DFT results

Task: estimate the PBEsol result for tetragonal Co5Mn2Pt (P4/mmm, #123) (remark: doubtful).
Answer: density of states within about 0.2 eV of the Fermi energy 1.397 states/eV per atom

As measured, Cu (Fm-3m) has a shear modulus of 48 GPa (bulk), a Young's modulus of 117 GPa (fcc), a C11 of 168.4 GPa (single crystal, 300 K, adiabatic) and a C12 of 121.4 GPa (A1, single crystal, 298 K, adiabatic).
Task: estimate the PBEsol result for Cu (Fm-3m).
Answer: density of states within about 0.2 eV of the Fermi energy 0.296 states/eV per atom, average Fermi velocity 10.98 10⁵ m/s, G_H 58.51 GPa, isotropic Young's modulus in the Voigt–Reuss–Hill (VRH) scheme 157.0 GPa, second-order elastic constant C11 204.9 GPa and second-order elastic constant C12 145.3 GPa

Task: estimate the SCAN result for trigonal Al4Cu2Ni3Pt (P3m1, #156) (+0.5% biaxial strain parallel to (10-10)).
Answer: density of states within about 0.2 eV of the Fermi energy 0.499 states/eV per atom

Q: What does PBE give for orthorhombic KLaPt2Sb2 (Pmm2, #25) (-1% biaxial strain parallel to (001))?
A: The density of states within about 0.2 eV of the Fermi energy is 0.558 states/eV per atom, the E(ε) − E(0) is 1.386 meV per atom and the mean in-plane stress σ_∥ (positive = tensile) is -0.818 GPa.

Q: What does optB88-vdW give for trigonal Al2Ni (P-3m1, #164) (under uniaxial strain of -2.4% in the [0001] direction)?
A: The density of states within about 0.2 eV of the Fermi energy is 0.400 states/eV per atom.

Q: What does PBE give for monoclinic Co2NiS2Sn2 (C2/m, #12) (under uniaxial strain of +2% in the [001] direction)?
A: The density of states within about 0.2 eV of the Fermi energy is 0.867 states/eV per atom, the E(ε) − E(0) is 2.354 meV per atom and the longitudinal stress in uniaxial tension (+) or compression (−) is 2.283 GPa.

Q: What does rev-vdW-DF2 give for PbCdSSe (P4/mmm)?
A: The density of states within about 0.2 eV of the Fermi energy is 0.153 states/eV per atom and the average Fermi velocity is 6.385 10⁵ m/s.

Q: What does LDA give for cubic InNi2Sb (Fm-3m, #225) (under 8 GPa)?
A: The density of states within about 0.2 eV of the Fermi energy is 0.485 states/eV per atom and the average Fermi velocity is 4.826 10⁵ m/s.

Q: What does PBEsol give for rhombohedral C2NbSc (R-3m, #166) (+1% (0001) biaxial strain, out-of-plane dimension fixed)?
A: The density of states within about 0.2 eV of the Fermi energy is 0.163 states/eV per atom, the average Fermi velocity is 5.259 10⁵ m/s, the E(ε) − E(0) is 3.982 meV per atom and the mean in-plane stress σ_∥ (positive = tensile) is 5.659 GPa.

Task: estimate the r2SCAN result for tetragonal P2ScY (P4/mmm, #123).
Answer: density of states within about 0.2 eV of the Fermi energy 0.083 states/eV per atom

Task: estimate the PBE result for AlB2-type B2Mo.
Answer: density of states within about 0.2 eV of the Fermi energy 0.501 states/eV per atom and average Fermi velocity 6.425 10⁵ m/s

Q: What does r2SCAN+rVV10 give for monoclinic HfO6Pb2Ru (C2/m, #12)?
A: The density of states within about 0.2 eV of the Fermi energy is 0.303 states/eV per atom, the spin polarization near E_F is -100 % and the maximum local spin moment is 1.458 μ_B.

Task: estimate the BLYP result for tetragonal Al7Pb (P4/mmm, #123) (remark: doubtful).
Answer: density of states within about 0.2 eV of the Fermi energy 0.479 states/eV per atom

Q: What does r2SCAN+rVV10 give for tetragonal FeNiO2 (P4/mmm, #123)?
A: The density of states within about 0.2 eV of the Fermi energy is 0.619 states/eV per atom, the average Fermi velocity is 1.454 10⁵ m/s, the spin polarization near E_F is -99.98 % and the maximum local spin moment is 3.782 μ_B.

Task: estimate the PBE result for cubic MgSr (Pm-3m, #221).
Answer: density of states within about 0.2 eV of the Fermi energy 0.889 states/eV per atom and average Fermi velocity 4.848 10⁵ m/s

Task: estimate the LDA result for orthorhombic CuGaO2 (Cmc21, #36) (under uniaxial strain of -0.8% in the [001] direction) (remark: doubtful).
Answer: density of states within about 0.2 eV of the Fermi energy 0.141 states/eV per atom

Task: estimate the LDA result for trigonal Cd3In2 (P-3m1, #164) (in the unit cell of Au3In2) (remark: doubtful: the k-mesh, or the interpolation on it, may be too coarse).
Answer: density of states within about 0.2 eV of the Fermi energy 0.268 states/eV per atom

Task: estimate the PBE+SOC result for hexagonal PtSbSr (P-6m2, #187).
Answer: density of states within about 0.2 eV of the Fermi energy 0.493 states/eV per atom and average Fermi velocity 5.954 10⁵ m/s

Task: estimate the r2SCAN result for VGe3 (Pm-3n).
Answer: density of states within about 0.2 eV of the Fermi energy 0.464 states/eV per atom and maximum local spin moment 1.809 μ_B

Experimentally, Au (Fm-3m) has a shear modulus of 27.5 GPa, a Young's modulus of 80 GPa, a C11 of 192.44 GPa (single crystal, 296.5 K) and a C12 of 157 GPa (fcc, single crystal, 298 K).
Q: What does PBE give for cubic Au (Fm-3m, #225)?
A: The density of states within about 0.2 eV of the Fermi energy is 0.292 states/eV per atom, the average Fermi velocity is 13.28 10⁵ m/s, the G_H is 18.24 GPa, the isotropic Young's modulus in the Voigt–Reuss–Hill (VRH) scheme is 52.44 GPa, the second-order elastic constant C11 is 154.1 GPa and the second-order elastic constant C12 is 132.7 GPa.

In the lab, AlNi (Pm-3m) shows a shear modulus of 71.5 GPa (polycrystal, 295 K), a Young's modulus of 206 GPa (B2), a C11 of 211.5 GPa (B2) and a C12 of 143.2 GPa (single crystal).
Q: What does PBEsol give for B2 AlNi (Pm-3m, #221)?
A: The density of states within about 0.2 eV of the Fermi energy is 0.411 states/eV per atom, the average Fermi velocity is 7.403 10⁵ m/s, the G_H is 78.94 GPa, the isotropic Young's modulus in the Voigt–Reuss–Hill (VRH) scheme is 205.5 GPa, the second-order elastic constant C11 is 223.6 GPa and the second-order elastic constant C12 is 147.4 GPa.

Q: What does WC give for orthorhombic CdMgSc2V2 (Cmmm, #65)?
A: The density of states within about 0.2 eV of the Fermi energy is 0.702 states/eV per atom.

Q: What does PBE give for monoclinic B3CTi4 (Pm, #6)?
A: The density of states within about 0.2 eV of the Fermi energy is 0.468 states/eV per atom.

Task: estimate the PBEsol result for Hf2NbO6 (P-3m1).
Answer: density of states within about 0.2 eV of the Fermi energy 0.699 states/eV per atom

Q: What does vdW-DF-C09 give for orthorhombic Ag4CuIn2Pd (Pmm2, #25)?
A: The density of states within about 0.2 eV of the Fermi energy is 0.316 states/eV per atom.

Task: estimate the r2SCAN result for RhCoPt2 (C2/m).
Answer: density of states within about 0.2 eV of the Fermi energy 0.923 states/eV per atom, average Fermi velocity 3.950 10⁵ m/s, spin polarization near E_F -33.19 % and maximum local spin moment 2.226 μ_B

Q: What does PBE give for orthorhombic GeH3Zr (Cmcm, #63) (in the unit cell of ZrPbH3)?
A: The density of states within about 0.2 eV of the Fermi energy is 0.210 states/eV per atom.

Q: What does r2SCAN give for AlSn (P63/mmc)?
A: The density of states within about 0.2 eV of the Fermi energy is 0.420 states/eV per atom and the average Fermi velocity is 11.09 10⁵ m/s.

Q: What does PBEsol give for delta′-NNb (P63/mmc, #194)?
A: The density of states within about 0.2 eV of the Fermi energy is 0.310 states/eV per atom and the average Fermi velocity is 4.188 10⁵ m/s.

Task: estimate the LDA result for CoB (Pnma) (at 20 GPa) (remark: doubtful).
Answer: density of states within about 0.2 eV of the Fermi energy 0.136 states/eV per atom

Q: What does LDA give for TiMoAl6 (P4/mmm) (-3.6% biaxial strain in the (001) plane, other dimensions held)?
A: The density of states within about 0.2 eV of the Fermi energy is 0.263 states/eV per atom, the E(ε) − E(0) is 46.47 meV per atom and the mean in-plane stress σ_∥ (positive = tensile) is -15.18 GPa.

Q: What does PBEsol give for rhombohedral AsGe2V (R3m, #160)?
A: The density of states within about 0.2 eV of the Fermi energy is 0.642 states/eV per atom and the average Fermi velocity is 2.843 10⁵ m/s.